DFT (PBE) gives potassium plumbate (K2PbO3) (space group No. 63) a formation energy of -1.3 eV/atom.
MACE-MPA-0 (machine-learned potential) gives PbLi2NAs (space group No. 123) (+0.5% biaxial strain parallel to (001)) a lowest optical phonon frequency at Γ (imaginary shown as negative) of -56.13 cm⁻¹.
PET-MAD-S 1.6 (machine-learned potential) predicts that Zn2Th (space group No. 191) (under +2.4% shear between [1-100] and [11-20]) has a lowest optical phonon frequency at Γ (imaginary shown as negative) of 98.13 cm⁻¹.
DFT (PBE) predicts that osmium (Os) (space group No. 194) (at 4 GPa) has a basal-plane resistivity scaling figure of merit (ρ0λ) of 6.437 10⁻¹⁶ Ω m² and a (ρλ)_c of 4.359 10⁻¹⁶ Ω m².
GFN1-xTB (tight binding) predicts that PbSi7C8 (space group No. 156) (uniaxial [0001] strain of +1.5%, laterally clamped) has an E_strain of 3.362 meV per atom and a uniaxial stress σ (positive in tension) of 5.953 GPa.
MACE-MPA-0 (machine-learned potential) gives SnGe3HfSiN8 (space group Pm) (+0.75% uniaxial strain along [100]) a volume of 14 Å³/atom.
LDA (VWN) predicts that ZrTaCN (space group No. 160) (constrained to the TaNbCN lattice) has a near-Fermi-level density of states (DOS, window half-width ≈ 0.2 eV) of 0.281 states/eV per atom and an average vF of 8.043 10⁵ m/s.
revTPSS predicts that ScInGa2Se6 (space group P-3m1) has a theoretical band gap of 0.0 eV.
DFT (PBEsol) gives Ga2Y (space group No. 191) (remark: doubtful) an a of 4.165 Å, a c-axis lattice parameter of 4.034 Å and a mean bond length between the Ga site and its 3 nearest neighbours of 2.405 Å. Experiment gives it a = 4.211, c = 4.112 Å (diffraction).
SCAN predicts that AlB3As4 (space group No. 25) (at 1 GPa) has a theoretical band gap of 0.0 eV.
DFT (PBEsol) predicts that PdS2 (space group P63/mmc) (remark: doubtful) has a near-Fermi-level density of states (DOS, window half-width ≈ 0.2 eV) of 0.300 states/eV per atom.
SCAN predicts that thiospinel V2CuS4 (at 1.5 GPa) has a near-Fermi-level density of states (DOS, window half-width ≈ 0.4 eV) of 0.539 states/eV per atom, a spin polarization ratio near the Fermi energy of 90.88 % and a largest single-site spin moment (m_max) of 1.546 μ_B.